Calculated properties

Ga2Al2N2PAs in Amm2, no. 38, ordered, space group Amm2, 67% unlike pairs
functional: r²SCAN
D_calc: 4.360 g/cc
mean nearest-neighbour distance: 2.079 Å

NaLaSrSTe2 in Cmcm, no. 63
functional: r²SCAN
D_calc: 4.760 g/cc
mean nearest-neighbour distance: 2.903 Å
length of lattice vector a: 4.648 Å
cell parameter along the b axis: 14.71 Å
c-axis lattice parameter: 10.95 Å
average distance from the Na site to its 4 nearest neighbors: 2.807 Å

MgHgTe2 in Aem2
functional: HSE06
D_calc: 5.775 g/cc
mean nearest-neighbour distance: 2.807 Å
length of lattice vector a: 9.184 Å
cell parameter along the b axis: 9.211 Å
c-axis lattice parameter: 13.05 Å

Zn5Hg3S6Te2 in P3m1, no. 156
functional: r²SCAN
D_calc: 5.926 g/cc
mean nearest-neighbour distance: 2.421 Å
length of lattice vector a: 4.077 Å
c-axis lattice parameter: 26.79 Å
average distance from the Hg site to its 4 nearest neighbors: 2.570 Å

calcium silver aluminum germanide CaAgAl4Ge2 in R-3m, no. 166
functional: r²SCAN
D_calc: 4.091 g/cc
mean nearest-neighbour distance: 2.633 Å
length of lattice vector a: 4.182 Å
c-axis lattice parameter: 32.25 Å
average distance from the Ag site to its 8 nearest neighbors: 2.597 Å

strontium palladium antimonide Sr2Pd3Sb4 in P-4m2, no. 115
functional: r²SCAN
D_calc: 7.056 g/cc
mean nearest-neighbour distance: 2.832 Å
length of lattice vector a: 4.607 Å
c-axis lattice parameter: 10.88 Å
average distance from the Pd site to its 4 nearest neighbors: 2.650 Å

CuLuSrS2Se in Cmcm, no. 63
functional: r²SCAN
D_calc: 5.791 g/cc
mean nearest-neighbour distance: 2.527 Å
length of lattice vector a: 3.932 Å
cell parameter along the b axis: 13.26 Å
c-axis lattice parameter: 10.32 Å
average distance from the Lu site to its 6 nearest neighbors: 2.741 Å

barium gold germanide Ba2Au3Ge in Imm2, no. 44
functional: PBEsol
D_calc: 9.564 g/cc
mean nearest-neighbour distance: 2.867 Å
length of lattice vector a: 4.577 Å
cell parameter along the b axis: 8.859 Å
c-axis lattice parameter: 8.035 Å
average distance from the Au site to its 3 nearest neighbors: 2.703 Å

magnesium lead hydride Mg2PbH6 in P-31m, no. 162
functional: HSE06
D_calc: 3.821 g/cc
mean nearest-neighbour distance: 2.001 Å
length of lattice vector a: 5.128 Å
c-axis lattice parameter: 4.998 Å
average distance from the H site to its 2 nearest neighbors: 1.958 Å

intermetallic Ag3Pt3NiSn in Amm2, no. 38
functional: r²SCAN
D_calc: 14.06 g/cc
mean nearest-neighbour distance: 2.734 Å
length of lattice vector a: 3.846 Å
cell parameter along the b axis: 7.985 Å
c-axis lattice parameter: 8.357 Å
average distance from the Ag site to its 12 nearest neighbors: 2.843 Å

Ga6AlPSb6 in Imm2
functional: r²SCAN
D_calc: 5.207 g/cc
mean nearest-neighbour distance: 2.572 Å
length of lattice vector a: 4.269 Å
cell parameter along the b axis: 29.92 Å
c-axis lattice parameter: 6.027 Å
average distance from the P site to its 4 nearest neighbors: 2.439 Å

intermetallic TiPd2Co in P4/mmm, no. 123
functional: PBEsol
D_calc: 9.908 g/cc
mean nearest-neighbour distance: 2.659 Å
length of lattice vector a: 3.761 Å
c-axis lattice parameter: 3.788 Å
average distance from the Ti site to its 12 nearest neighbors: 2.666 Å

magnesium aluminum phosphide Mg3Al2P4 in C2/c, no. 15
functional: r²SCAN
D_calc: 2.336 g/cc
mean nearest-neighbour distance: 2.432 Å
length of lattice vector a: 12.28 Å
cell parameter along the b axis: 8.521 Å
c-axis lattice parameter: 6.815 Å
conventional unit cell angle β: 90.74 degrees

molybdenum zinc nitride Mo2ZnN in P63/mmc, no. 194
functional: r²SCAN
D_calc: 8.976 g/cc
mean nearest-neighbour distance: 2.310 Å
length of lattice vector a: 2.805 Å
c-axis lattice parameter: 14.73 Å
average distance from the Mo site to its 3 nearest neighbors: 2.152 Å

titanium ruthenium germanide TiRu6Ge6 in P6/mmm, no. 191
functional: r²SCAN
D_calc: 9.120 g/cc
mean nearest-neighbour distance: 2.510 Å
length of lattice vector a: 5.423 Å
c-axis lattice parameter: 7.794 Å
average distance from the Ru site to its 10 nearest neighbors: 2.644 Å

silver oxide Ag2O in R-3m, no. 166
functional: r2SCAN+D3(BJ)
D_calc: 9.183 g/cc
mean nearest-neighbour distance: 2.296 Å
length of lattice vector a: 3.109 Å
c-axis lattice parameter: 30.03 Å
average distance from the Ag site to its 3 nearest neighbors: 2.305 Å
expt.: Ag2O (cubic, Pn-3m): density 7.2 g/cm³ (298 K)

molybdenum boride MoB4 in Immm, no. 71
functional: r²SCAN
D_calc: 5.444 g/cc
mean nearest-neighbour distance: 1.860 Å
length of lattice vector a: 2.964 Å
cell parameter along the b axis: 4.974 Å
c-axis lattice parameter: 5.761 Å
average distance from the Mo site to its 12 nearest neighbors: 2.280 Å
expt.: MoB4 (P63/mmc): density 6.176 g/cm³

silver zinc tin sulfide Ag2ZnSnS4 in P2, no. 3
functional: r²SCAN
D_calc: 4.707 g/cc
mean nearest-neighbour distance: 2.374 Å
length of lattice vector a: 5.606 Å
cell parameter along the b axis: 11.39 Å
c-axis lattice parameter: 5.839 Å
conventional unit cell angle β: 92.22 degrees
expt.: Ag2ZnSnS4 (pirquitasite, I-4): density 4.822 g/cm³ (X-ray density, natural mineral)

Mg2YTaO6 in R3
functional: r²SCAN
D_calc: 5.935 g/cc
mean nearest-neighbour distance: 2.011 Å
length of lattice vector a: 5.305 Å
c-axis lattice parameter: 14.28 Å
average distance from the Y site to its 6 nearest neighbors: 2.276 Å

C3H20N4Se10 in Fmm2
functional: r2SCAN+D3(BJ)
D_calc: 2.626 g/cc
mean nearest-neighbour distance: 1.347 Å
length of lattice vector a: 8.361 Å
cell parameter along the b axis: 20.19 Å
c-axis lattice parameter: 13.52 Å
mean first-shell distance ⟨R⟩ for the Se site: 1.730 Å

L10 FePt in P4/mmm, no. 123
functional: PBEsol
remark: not the ground state
D_calc: 15.65 g/cc
mean nearest-neighbour distance: 2.642 Å
length of lattice vector a: 2.700 Å
c-axis lattice parameter: 3.653 Å
average distance from the Fe site to its 12 nearest neighbors: 2.661 Å
expt.: a = 2.722, c = 3.7 Å (diffraction); FePt (tetraferroplatinum, P4/mmm): density 15.07 g/cm³

CdSiO3 in R-3
functional: PBEsol
D_calc: 6.010 g/cc
mean nearest-neighbour distance: 1.872 Å
length of lattice vector a: 4.893 Å
c-axis lattice parameter: 15.07 Å
average distance from the Cd site to its 3 nearest neighbors: 2.178 Å
expt.: CdSiO3 (P21/c): density 5100 kg/m³

lithium calcium hydride LiCaH3 in Pm-3m, no. 221
functional: PBEsol
D_calc: 1.816 g/cc
mean nearest-neighbour distance: 1.937 Å
length of lattice vector a: 3.577 Å
average distance from the Ca site to its 12 nearest neighbors: 2.529 Å

intermetallic ErZn5 in P6/mmm, no. 191
functional: PBEsol
D_calc: 8.348 g/cc
mean nearest-neighbour distance: 2.642 Å
length of lattice vector a: 5.227 Å
c-axis lattice parameter: 4.154 Å
average distance from the Er site to its 18 nearest neighbors: 3.232 Å
expt.: a = 5.388, c = 4.185 Å (diffraction)